DFT results

| Crystal | Symmetry | Case | Theory | Remark | Result | observed |
|---|---|---|---|---|---|---|
| ordered Mg₀.₄Cd₀.₂Hg₀.₄S | #119 | - | SevenNet-l3i5+D3(BJ) (machine-learned potential) | - | bulk modulus 56 GPa | - |
| (001) CdO surface | #225 | film 14.1 angstroms in thickness | r²SCAN | - | surface energy 0.8 J/m2 | CdO (Fm-3m): mean surface energy = 0.5 J/m² (rough surface enthalpy from heat of dissolution of powder, heat of solution calorimetry) |
| (112̄0) CoRh surface | #166 | film 4.0 angstroms in thickness | PET-OMat-S (machine-learned potential) | - | surface energy 2.3 J/m2 | - |
| α-HgI2 | P42/nmc | sheet, 5 layers | r2SCAN+D3(BJ) | - | ionization energy 6.3 eV | - |
| InTaScC | #187 | neutral In vacancy (next to 6 In and 6 Ta), cell size N_atoms = 32 | GGA-PBE | - | mean outward shift of the defect site's first shell of neighbours -0.014 Å; largest shift of a host atom 0.094 Å | - |
| ordered NbAs₀.₇₅P₀.₂₅ | #8 | - | PET-OMAD-S (machine-learned potential) | - | bulk modulus 161 GPa | - |
| Ge5SiN8 | F-43m | neutral N vacancy (next to 4 Ge), 28-atom cell, from the pure elements | r²SCAN | doubtful: it includes the strain energy of another functional's geometry | defect formation energy 2.8 eV | - |
| tolbachite (CuCl2) | C2/m | sheet, 1 layer | GGA-PBE | - | electron affinity 6.4 eV | - |
| ordered In₁.₅Al₀.₅O₃ | #146 | neutral H interstitial, 40-atom host supercell, chemical potentials taken from the elemental phases | GGA-PBEsol | - | defect formation energy 1.0 eV | - |
| (101̄0) ordered Cs₀.₅Rb₀.₅Cl surface | #164 | film 16.0 angstroms in thickness | GGA-PBE | doubtful: it includes the strain energy of another functional's geometry | surface energy 0.2 J/m2 | - |
| zinc-blende AlP | F-43m | (110) surface, 11.6 Å film | r²SCAN | - | electron affinity 4.5 eV | - |
| Pb₃MgCa₄Ge₄ | #215 | - | GGA-PBE | - | density of states within about 0.4 eV of the Fermi level 0.510 states/eV per atom; highest zone-centre vibration of the computed cell 185.9 cm⁻¹ | - |
| Bi2O2Se | I4/mmm | (101) surface, 3.7 Å film | SevenNet-0 (machine-learned potential) | - | surface energy 0.3 J/m2 | - |
| Sb₂SSeTe | #160 | two-dimensional (2D) nanosheet, 1 layer thick | PBE+D3(BJ) | - | mean electron mass 0.11 m_e | - |
| ordered InGaMg₀.₅Cd₀.₅O₄ | #8 | - | GGA-PBEsol | - | energy of mixing from InGaCdO4 and InGaMgO4 in the R3m structure 6.113 meV/atom | - |
| Ta₂ZrC₃ | #164 | - | r2SCAN+rVV10 | - | density of states within about 0.4 eV of the Fermi level 0.277 states/eV per atom | - |
| Pb2SeSO6 | Pm | - | GGA-PBEsol | - | volume 15 Å³/atom | - |
| alpha-SnO | - | two-dimensional (2D) nanosheet, 1 layer thick | PBE+D3(BJ) | - | electron affinity 2.4 eV | SnO (P4/nmm): electron affinity = 3.8 eV (printed film about 4 nm thick, UPS) |
| (112̄0) AgCo surface | #187 | film 5.3 angstroms in thickness | GGA-PBEsol | - | work function 4.4 eV | - |
| HfO2 | Pca21 | (100) surface, 10.4 Å film | HSEsol | doubtful: the cells may differ in a second way, such as a distortion that only some of them made, so their differences needn't come from the stated change | computed smallest direct gap 5.669 eV | bulk HfO2 (monoclinic, P21/c): smallest direct gap = 5.61 eV (powder, 300 K, diffuse reflectance) |
| zinc-blende AlAs | - | Ga dopant on an Al site, 1 out of 27 | GGA-PBE | - | lattice constant a 5.733 Å; mean distance from the doped site to its 4 nearest neighbours 2.492 Å; change in volume per atom 0.036 % | - |
| ordered Sn₀.₂₅Si₀.₇₅ | #12 | - | r²SCAN | - | density of states within about 0.4 eV of the Fermi level 0.160 states/eV per atom | - |
| CrKP₂S₇ | #5 | - | r2SCAN+rVV10 | - | largest spin moment on one atom 2.718 μB | - |
| InGaAlP3 | C2 | Sn substituting for Ga (site 1 of 2), 1 in 6 | GGA-PBEsol | - | computed widest gap near the Fermi level 1.263 eV; computed gap between filled and empty levels 0.000 eV | - |